With PBE, we obtain for SnGeSi14 in P-42m, #111 a volume of 21.5 Å³ per atom.
Calculations on SrLa2ZrO6 in P2_1/c, #14 with SevenNet-0+D3(BJ) (machine-learned potential) yield an E_form of -3.32 eV/atom.
Calculations on In3Al2GaSb3As3 in Cm, #8 with PBEsol yield an E_form of -0.12 eV/atom.
Calculations on ScGaAl2N4 in Cm, #8 (+2.4% biaxial strain parallel to (010)) with PBE yield a ΔE vs. the undeformed cell of 13.60 meV/atom and an average in-plane stress (tensile positive) of 7.671 GPa.
With PBE, we obtain for V4Ni4Si5P2 in I4/mmm a net magnetic moment μ of 0.00 μB/atom.
Calculations on HfZr3O8 in Amm2, #38 with PBEsol (remark: doubtful) yield a hole conductivity effective mass (directional harmonic mean) of 1.706 mₑ.
With r2SCAN+D4, we obtain for B2 LaHg (+3% biaxial strain parallel to (001)) (remark: doubtful) a ΔE vs. the undeformed cell of 6.359 meV/atom.
With r²SCAN, we obtain for SiGe in I-4m2, #119 ([110] axis strained by +3%, remaining dimensions unchanged) (remark: without LO-TO splitting) a maximum zone-center phonon frequency (no LO-TO splitting) of 464 1/cm. When Si0.5Ge0.5 (diamond-type random alloy, Fd-3m) is measured, the highest zone-centre phonon is 490 cm⁻¹ (film, 300 K, Raman scattering).
Calculations on TiZr2O6 in Immm (at 6 GPa) with PBE yield a calculated minimum direct energy gap of 1.855 eV.
Calculations on PdPtGeSi in Pm (-3.6% uniaxial strain along [001], other dimensions held) with r2SCAN+rVV10 yield a calculated bandgap energy of 0.00 eV.
With PBEsol, we obtain for a sheet of SnReS4 an E_vac − E_F of 5.48 eV.
With r²SCAN, we obtain for Nb3Te4 in P6_3/m, #176 (-2% uniaxial strain parallel to [1-100]) a lattice constant c of 3.683 angstrom, a mass per unit volume of 7.151 g cm⁻³, a mean nearest-neighbor separation of 2.798 angstrom, a shortest Nb–X distance (X in the first shell) of 2.781 angstrom, a longest center-to-vertex distance in the Nb coordination polyhedron of 3.053 angstrom and a mean transverse strain ε_trans of 0.554 %. In the lab, unstrained Nb3Te4 (P63/m) shows a = 10.671, c = 3.647 Å (X-ray powder diffraction).